Simulation summary

cubic BAs [F-43m], Mg migration by the interstitial mechanism, path: the lowest for long-range travel, charge +2
functional: hybrid DFT (HSE06)
remark: not checked against measurements
ΔP_min, lowest principal value of the transition-state elastic dipole tensor less the orientational average of the ground-state one (P > 0 for expansion): -5.9 eV
ΔP_2 (ΔP_1 ≤ ΔP_2 ≤ ΔP_3), principal values of the saddle-point elastic dipole minus the orientation-averaged ground-state dipole, positive = expansive: 8.2 eV
max. principal value of the migration dipole tensor, transition state minus orientational average of the ground state (> 0 for expansion): 8.2 eV

SiH2(NEt2)2 adsorbed on amorphous Al2O3 with 7.2 OH per nm², molecular adsorbate, areal density 0.45 nm⁻²
functional: rev-vdW-DF2//r2SCAN+rVV10
remark: not checked against measurements; one small patch, and a learned potential made the glass; the surface is metastable, as it has a lower form
E_slab+ads − E_slab − E_ads,free: -1.17 eV

antipolar orthorhombic (Pbca) Hf0.5Zr0.5O2 with Ge on 6.25% of the cation sites, clamped to the polar phase's (001) plane at -1% biaxial strain, in its own lowest orientation, one quasi-random Hf15Zr15Ge2O64 cell
functional: HSE06 on r2SCAN+rVV10 geometries
remark: not checked against measurements
relative energy (polar Pca2_1 film = 0): 12.0 meV per formula unit

SiI2CH3(ads) → SiICH3(ads) + I(ads) on Si-terminated PtSi(011) (axes b < a < c)
functional: harmonic transition-state theory on r2SCAN+rVV10//rev-vdW-DF2
remark: the same calculation in rev-vdW-DF2 missed its lab check on barriers; no saddle, as the path falls straight to the products
log10(k_1/s⁻¹), forward step, T = 200 °C: 9.9
log10(k_1/s⁻¹), forward step, T = 300 °C: 10.3
log10(k_1/s⁻¹), forward step, T = 400 °C: 10.6
log10 of the site-normalized backward rate constant in s⁻¹ at unit coverages, 300 °C: 5.8

polar orthorhombic (Pca21) ZrO2 with In on 3.12% of the cation sites and Ta on 3.12% of the cation sites, fully relaxed, single Zr30InTaO64 SQS
functional: r2SCAN+rVV10
effective coordination number of O: 3.4
mean bond distance of O to its bonded neighbours: 2.141 Å

single gas-phase pair of neutral As and Cd atoms, lowest-energy state found, classical scattering from the repulsive branch, as a function of c.m. collision energy
functional: scalar-relativistic CCSD(T)
remark: not checked against measurements
diffusion cross-section Q⁽¹⁾ at E = 100 eV: 4.53 Å²
diffusion cross-section Q⁽¹⁾ at E = 300 eV: 2.93 Å²

gas-phase proton-transfer reaction ScCl3 + HI → ScCl2I + HCl
functional: PW6B95-D3(BJ)//ωB97X-D3(BJ)
remark: the same calculation in ωB97M-V missed its lab check on transition metals' reaction enthalpies
enthalpy of reaction at 298 K: 10.2 kJ/mol

Ge (Fd-3m) with Si on 1.56% of the Ge sites (6.8×10²⁰ cm⁻³), periodic array of neutral dopants, at the undoped r2SCAN lattice, no spin-orbit coupling, conduction band edge taken at L
functional: LAK on r2SCAN geometries
remark: not checked against measurements
energy of the lowest split conduction-band-edge level in the doped crystal relative to the undoped edge: -0.004 eV
spectral weight (split conduction band edge, lowest level): 91 %
ΔE of the second-lowest split CBM level (doped minus undoped): 0.070 eV
CB-edge spectral weight in the 2nd-lowest split level: 9 %

phosphorus-doped Si3Ge (space group P-4m2) at a dopant concentration of 1.5×10²¹ cm⁻³ (12.5% of the germanium sites), neutral dopants arranged periodically in an ordered alloy, fixed undoped r2SCAN cell, without spin-orbit interaction
functional: DFT (r2SCAN)
remark: not checked against measurements
shift of the valence band maximum on doping, referenced to the host atomic cores: -0.116 eV
unfolded spectral weight of the valence band maximum: 96 %
P share of the VB edge: 2.4 %
E_C(doped) − E_C(undoped) with the host cores aligned: -0.136 eV
unfolded spectral weight of the conduction band minimum: 96 %
P character of the CBM: 8.5 %

cubic Al (aluminum) [#225], free-standing 1.83 nm thick (110) film, 13 monolayers
functional: RPBE on rescaled r2SCAN geometries
remark: not checked against measurements
formation energy per atom relative to the parent bulk crystal at 0 K: 0.101 eV per atom
energy relative to bulk, normalised to the nominal surface area (T = 0 K): 0.90 J m⁻²

YMgPd [P-62m], r2SCAN structure
functional: HSE06 + Boltzmann transport with a constant relaxation time
remark: the same calculation in r2SCAN missed its lab check on Hall coefficients for a constant mean free path; the mean Hall coefficient's sign depends on the scattering that is assumed; so anisotropic that a polycrystal's value can lie far from the mean
weak-field ordinary Hall coefficient at 295 K with the magnetic field along the a axis: -0.848 ×10⁻¹⁰ m³/C
ordinary weak-field Hall coefficient at 295 K with the field along the c axis (negative for electron-like carriers): -9.55 ×10⁻¹⁰ m³/C
orientationally averaged weak-field ordinary Hall coefficient at 295 K: -3.75 ×10⁻¹⁰ m³/C

chlorine-terminated silicon (100)-(2×1) with singly capped dimer atoms and 3.4 × 10¹⁴ cm⁻² of fluorine in place of chlorine, recoil ejection of F from the surface, F atom 0.42 Å below the topmost atom, with 1 F-Si bond to the surface, recoil along the outward surface normal, 1.18 nm² cell, 0 K
functional: PBEsol on r2SCAN geometries
remark: the same calculation in r2SCAN missed its lab check on differences between elements' cohesive energies
frozen-geometry removal energy E_rem of neutral F: 6.11 eV

MAX-phase Ti2AlN
functional: DFT-PBEsol
unit-cell parameter a: 2.9641 Å
lattice parameter c: 13.5338 Å
observed: a = 2.987 Å (powder, X-ray diffraction)

monoclinic As2Se3 [P21/c], Br on Se's site, on the 4e site with 2 As neighbours at a mean 2.43 Å
functional: r2SCAN+rVV10 with HSE06 band edges
remark: this method missed its lab check
(+1/0) level relative to the valence band maximum: 1.00 eV
(+1/0) level's depth below the conduction band minimum: 0.99 eV
(0/-1) level relative to the valence band maximum: 1.31 eV
(0/-1) level's depth below the conduction band minimum: 0.69 eV

magnesium interstitial in amorphous Al2SiO5, defect charge +2, ensemble average over cells
functional: HSE06 on r2SCAN geometries
remark: not checked against measurements; a learned potential made the glass; a lower path may be missing
diffusion barrier for 10 Å of travel starting at the global-minimum site: 2.09 eV

polar orthorhombic (Pca21) HfO2 with Si on 12.5% of the cation sites, with the dopants filling adjacent cation planes in turn, normal to the polar phase's a axis, stress-free, Hf28Si4O64 cell, uniform polarization reversal with the polar and spacer layers swapping roles
functional: r2SCAN+rVV10
mean anion displacement relative to the cations: 0.387 Å
effective charge of an anion over its travel: -1.92 e

O-covered Mo5Si3(110) surface with Si termination (atomic O adlayer), simulation cell of 1.01 nm² in the surface plane
functional: RPBE//rev-vdW-DF2
remark: not checked against measurements
E_f per adsorbate at 1.0 nm⁻² (average, referenced to O2(g)): -3.11 eV
E_f per adsorbate at 4.0 nm⁻² (average, referenced to O2(g)): -3.03 eV
E_f per adsorbate at 6.0 nm⁻² (average, referenced to O2(g)): -3.17 eV
E_f per adsorbate at 8.0 nm⁻² (average, referenced to O2(g)): -3.12 eV
E_f per adsorbate at 9.9 nm⁻² (average, referenced to O2(g)): -3.05 eV

cubic Al3Sc (scandium trialuminide) [#221], L12, pulled along [100], free to relax laterally and in shear
functional: DFT (r2SCAN)
remark: this method missed its lab check; in r2SCAN an instability sets in before the peak
ideal tensile strength (first maximum of the true stress): 19.4 GPa
ratio of theoretical strength to Young's modulus (σ_th/E): 0.100

*SiF2 → *SiF + *F over Mo(110)
functional: optB88-vdW//rev-vdW-DF2
remark: the same calculation in rev-vdW-DF2 missed its lab check
activation barrier relative to the adsorbed reactant: 0.32 eV
E_TS − E(gas-phase reactant): -2.04 eV

the gas-phase dissociative ionization e⁻ + SiHBr2 → SiHBr⁺ + Br + 2 e⁻
functional: r2SCAN-D4//ωB97X-D3(BJ)
remark: not checked against measurements
minimum energy thermochemically required for the reaction at 0 K: 11.76 eV

vapor-phase conversion of AlCl3 and SiH2I2 into AlCl2I and SiH2ClI by exchange of ligands
functional: CCSD(T)//ωB97X-D3(BJ)
remark: not checked against measurements; its basis overbinds saddles with such heavy atoms, so the barrier is probably too low
enthalpy barrier at 298 K with respect to the free reactants on the singlet potential energy surface: 40.3 kJ/mol

the gas-phase dissociative electron attachment e⁻ + SnH3(SMe) → SnH3 + SMe⁻
functional: PBE0-D3(BJ)//ωB97X-D3(BJ)
remark: not checked against measurements
minimum energy thermochemically required for the reaction at 0 K: 1.15 eV

the gas-phase dissociation HfMeF2 → HfF2 + CH3
functional: B2GP-PLYP-D3(BJ)//ωB97X-D3(BJ)
remark: not checked against measurements; the spin-orbit correction may lower a closed shell slightly too much
0 K bond dissociation energy: 2.98 eV

gaseous HfFCl, name: chlorofluorohafnium
functional: ωB97M-V//ωB97X-D3(BJ)
contribution of hafnium 6s atomic orbitals to the molecular orbital that loses an electron on vertical ionization: 65 %
contribution of hafnium 5d atomic orbitals to the molecular orbital that loses an electron on vertical ionization: 28 %
hole-orbital weight outside the occupied free-atom shells (vertical ionization): 5 %
rms radius of the hole orbital for vertical ionization: 1.8 Å